Computed values

Compound  Symmetry  System  Theory  Remark  Result  experiment
rhombohedral GaAl3SbAs3  R3m, rhombohedral  -  vdW-DF-cx  doubtful: it includes the strain energy of another functional's geometry  formation enthalpy -0.36 eV/atom  -
L12 Pt3Ag  -  ε_[001] = -0.8%, uniaxial  rVV10  -  avg. Fermi velocity vF 3.958 10⁵ m/s; strain-induced change in total energy 0.328 meV atom⁻¹; σ (uniaxial, tension positive) -0.752 GPa  -
monoclinic KAgZn3O4  Cm, monoclinic  (010)-plane biaxial strain: +2.4%  HLE17  -  calculated direct band gap 1.229 eV  -
tetragonal Co3RuPd4Si4  I-42m, tetragonal  -  PBEsol  -  net magnetization 0.11 μB/atom  -
rhombohedral CaMnF6  R-3, rhombohedral  ε_[0001] = -1.5%, uniaxial  optB86b-vdW+U  -  net magnetization 0.38 μB/atom  -
Sc2HfN2  R-3m  -  r²SCAN+D3(BJ)  -  a-axis length 3.202 Å; c lattice constant 23.63 Å; theoretical density 7.039 g/cm3; mean nearest-neighbor separation 2.222 Å  -
Yb2Ag3RuSi4  C222  -  r²SCAN-L  4f levels left out  calculated Eg 0.00 eV  -
cubic Ca2Sn  -  ε_[001] = +2%, uniaxial  BLYP+D3  -  strain-induced change in total energy 2.347 meV atom⁻¹; σ (uniaxial, tension positive) 1.083 GPa  -
monoclinic In2AsAlSb4  Pm, monoclinic  -  PET-MAD-S 1.6 (machine-learned potential)  without LO-TO splitting  maximum zone-center phonon frequency (no LO-TO splitting) 309 cm^-1  -
rhombohedral Mg2Zn3S4Te  R3m, rhombohedral  (0001)-plane biaxial strain: -1.5%  HSE06  -  volume 22.4 Å^3/atom  -
orthorhombic Cu2SiSeTe2  Cmc2_1, orthorhombic  -  HSE06  -  calculated Eg 1.01 eV  -
monoclinic Mg5S3Se2  Cm, monoclinic  (001)-plane biaxial strain: +2.4%  PET-OMAD-S (machine-learned potential)  -  volume 24.3 Å^3/atom  -
rhombohedral CaZrO3  R-3, rhombohedral  -  HSE06  -  bulk modulus B 137 GPa  CaZrO3 (GdFeO3-type perovskite, Pnma): bulk modulus = 154 GPa (isothermal, from high-pressure compression)
CuAl2-type Ta2Ni  -  (100) plane strained biaxially by +2%, remaining dimensions unchanged  EAM (force field)  -  lowest q = 0 optical phonon frequency ν_opt (minus sign if imaginary) 72.00 cm^-1  -
tetragonal Si3CGe2  I-4m2, tetragonal  -  BLYP  -  calculated Eg 0.00 eV  -
tetragonal Cu2CdGeTe4  I-42m, tetragonal  +1.6% [001] uniaxial strain, lateral dimensions fixed  HSE06  -  calculated Eg 0.69 eV  -
MgZn5O6  P3m1  -  N12  doubtful: it includes the strain energy of another functional's geometry  formation enthalpy -1.66 eV/atom  -
chalcopyrite LiGaSe2  -  -  PBEsol  -  hole effective mass (harmonic mean over directions) 0.430 m_e; Hill shear modulus 17.07 GPa; Hill Young's modulus EH 44.63 GPa; elastic constant C11 54.11 GPa; elastic constant C12 25.57 GPa; elastic constant C13 34.09 GPa  -
rock-salt CaO  Fm-3m, cubic  -  SCAN+rVV10  -  volume 13.8 Å^3/atom  volume = 13.94 Å³/atom (298 K, diffraction)
monoclinic Lu2Ge2O7  C2/m, monoclinic  fixed Lu2Si2O7 cell  HISS  -  calculated direct band gap 7.035 eV  -
Ga2CS  P-4m2  -  PBEsol  -  lowest q = 0 optical phonon frequency ν_opt (minus sign if imaginary) 145.4 cm^-1; ⟨ε∞⟩ 8.237; isotropic average of the lattice thermal conductivity tensor at 300 K 44.77 W/m·K; lattice contribution to the thermal conductivity normal to the c axis at 300 K 50.70 W/m·K; c-axis κ_lat at 300 K 32.89 W/m·K; lattice thermal conductivity (κxx + κyy + κzz)/3 at 300 K with one isotope per element 47.04 W/m·K  -
rhombohedral NaLaS2  R-3m, rhombohedral  -  PBEsol  -  static dielectric constant 14.4  -
orthorhombic CdMg2Se2Te  Cmc2_1, orthorhombic  -  PBEsol  -  formation enthalpy -0.90 eV/atom  -
hexagonal RbAgSe  P6_3/mmc, hexagonal  -  HSE06  -  calculated direct band gap 1.042 eV  -
tetragonal BaCrNiAs2  I-4m2, tetragonal  at 16 GPa  PBEsol  -  volume 17.0 Å^3/atom  -
monoclinic W3Te5Se  Cm, monoclinic  fixed W3Te5S cell  PBE0-1/3  -  calculated direct band gap 2.654 eV  -
Mg2HgN2  I4/mmm  -  r2SCAN  doubtful  avg. NN distance at the Hg site (2 neighbors) 2.081 Å  -
tetragonal MgHg4STe4  I-4m2, tetragonal  (001)-plane biaxial strain: -0.75%  r2SCAN  without LO-TO splitting  maximum zone-center phonon frequency (no LO-TO splitting) 274 cm^-1  -
orthorhombic CaAs2  Cmcm, orthorhombic  -  r2SCAN  -  energy relative to the P21/m phase 58.19 meV atom⁻¹  -
trigonal Mn2Co  P-3m1, trigonal  -  PBEsol  doubtful  S-wave velocity of the polycrystalline material 3.480 km/s; Debye characteristic temperature from elastic data 516.7 K  -
rock-salt YN  Fm-3m, cubic  -  r²SCAN+rVV10  -  volume 14.6 Å^3/atom  volume = 14.65 Å³/atom (diffraction)
rhombohedral VMnF6  R-3, rhombohedral  -  r2SCAN  not the ground state  largest local magnetic moment (spin contribution) 4.358 μB  -